r²SCAN gives YScGe₂O₇ [C2, monoclinic] a mean electron effective mass of 0.48 m_e.
HSE06 gives Ba₂CN₂O [R-3m, rhombohedral] a calculated smallest direct gap of 4.174 eV.
TM gives MgZnSi₂As₄ [I-4, tetragonal] a formation energy of -0.21 eV/atom.
HSE06 predicts that LaZnGa₂ [R-3m, rhombohedral] has a lowest optical phonon at the zone centre (negative if imaginary) of 74.33 cm⁻¹.
GGA-PBEsol predicts that GaVO₄ [Cmcm, orthorhombic] has a bulk modulus of 103 GPa.
HSE06 predicts that PbS₂ [I4/mcm, tetragonal] has a calculated band gap of 0.55 eV.
mBJ predicts that Sr₆SnO₈ [Fm-3m, cubic] has a calculated smallest direct gap of 4.948 eV.
GGA-PBEsol predicts that CaMgGe [P63/mmc] has a volume of 22.6 Å³/atom.
GAM predicts that TiVMo₂O₆ [R3, rhombohedral] (+3.6% (0001) biaxial strain, out-of-plane dimension fixed) has a density of states within about 0.2 eV of the Fermi level of 0.450 states/eV per atom, a spin polarisation near the Fermi level of 53.43 % and a largest spin moment on one atom of 1.810 μB.
GGA-PBEsol gives HfZr2Cu [P4/mmm] a lowest optical phonon at the zone centre (negative if imaginary) of 94.30 cm⁻¹, a resistivity from phonons at 300 K (in the basal plane) of 31.99 μΩ cm, a resistivity from phonons at 300 K (along c) of 49.46 μΩ cm, an electron-phonon coupling constant λ of 0.406 and an electrons' mean free path at 300 K of 4.611 nm.
r2SCAN+D3(BJ) predicts that pyrophyllite dehydroxylate (Al₂Si₄O₁₁) has a formation energy of -3.08 eV/atom.
When CdS (F-43m) is measured, the highest zone-centre phonon is 246 cm⁻¹ (film, 4.1 nm, 100 K, in situ resonant Raman). r²SCAN gives hawleyite (CdS) (-1% strain applied along the [001] axis) (remark: without LO-TO splitting) a highest zone-center phonon frequency of 230 cm-1.